Calculated properties

ordered HfS1.5Se0.5 (Pm); HISS+SOC; calculated VBM–CBM gap 1.83 eV
La6GeSe5 (C2/m), I substituting for Se (site 3 of 3), 1 in 15; SCAN+rVV10 (remark: doubtful: it includes the strain energy of another functional's geometry); energy of substitution 1.86 eV
SrPd2Zn (C2/m), neutral Zn vacancy (site 2 of 2), 36-atom cell; vdW-DF2; density of states within about 0.4 eV of the Fermi energy 0.341 states/eV per atom
Al5Ir4Ta(1 1 0) slab (P4/mmm), 8.3 Å thin film; PBEsol; density of states within about 0.2 eV of the Fermi energy 0.409 states/eV per atom
Sn2GeS2Se4 (P3m1); r2SCAN+rVV10; calculated largest gap near EF 0.212 eV; calculated energy gap between occupied and unoccupied states 0.212 eV
Sc2CF2 (P-3m1), isolated sheet, 2 monolayers; HSE06+D3; average distance from each atom to its closest neighbor 2.212 Å; thickness between the outermost atoms 11.66 Å; mean spacing of neighbouring layers 6.886 Å
orthorhombic HfCaO3 (Pnma), neutral vacant hafnium site, supercell size: 40 atoms; HSE06; calculated largest gap near EF 3.808 eV; calculated energy gap between occupied and unoccupied states 0.708 eV; net spin magnetic moment per cell 4 μ_B; highest spin moment of any atom 0.763 μ_B
orthorhombic perovskite SnSrO3(0 0 1) slab (Pnma), 11.4 Å thin film; HSE12s; conduction band minimum below the vacuum level 4.02 eV
CuGePS(11-20) slab (R3m), 7.5 Å thin film; HSE06; calculated direct band gap 1.556 eV
Zr2HfN (Immm), neutral vacant nitrogen site, supercell size: 36 atoms; r2SCAN; average outward relaxation of the first-neighbor shell around the defect 0.005 Å; max. displacement of host atoms 0.045 Å
CuBaAs(0 0 1) slab (P213), 9.9 Å thin film; HSE06; conduction band minimum below the vacuum level 1.82 eV
Ge2SnSiC6 (Cm); MVS; density of states within about 0.4 eV of the Fermi energy 0.160 states/eV per atom
ZnRhTi(11-20) slab (P-3m1), 8.7 Å thin film; r2SCAN+rVV10; surface energy per unit area 2.03 J m-2
ReK3H6 (Fm-3m), strontium-on-potassium substitution (6-fold site), substituted fraction x = 1/12; MACE-MPA-0 (machine-learned potential); energy of substitution -1.03 eV
WHfO4 (I41md); mBEEF (remark: doubtful: it includes the strain energy of another functional's geometry); ΔHf -2.72 eV atom⁻¹
BiSb5Se6Te3 (Cm), isolated sheet, thickness 1 layer; LDA; calculated VBM–CBM gap 0.69 eV
Ba4As (Pm-3m); r2SCAN; lattice parameter along the a axis 6.564 Å
LaIr3Zn2 (P6/mmm), neutral Zn interstitial, 36-atom cell, from the pure elements; N12 (remark: doubtful: it includes the strain energy of another functional's geometry); formation energy -0.49 eV
AlTi2O5 (Cmcm); SevenNet-0 (machine-learned potential); bulk modulus B0 177 GPa
Mo3TiTe8 (P-6m2), neutral vacant tellurium site (site 1 of 4), supercell size: 36 atoms; mBEEF; density of states within about 0.4 eV of the Fermi energy 0.322 states/eV per atom
ZnCN2 (I-42d); PET-OMat-S (machine-learned potential); atomic volume 13.6 Å^3/atom; vs observed: volume = 13.16 Å³/atom (293 K, diffraction)
Sc6P2Te3S (P-1), N substituting for P, 1 in 6; r2SCAN+SOC; density of states within about 0.4 eV of the Fermi energy 0.422 states/eV per atom
TiZr2HfS6O2 (C2); PBEsol; harmonic mean of the directional hole effective masses 0.708 m_e
AlIn2As2Sb (P1), neutral vacant indium site (site 2 of 4), supercell size: 24 atoms; r2SCAN; average outward relaxation of the first-neighbor shell around the defect -0.243 Å; max. displacement of host atoms 0.597 Å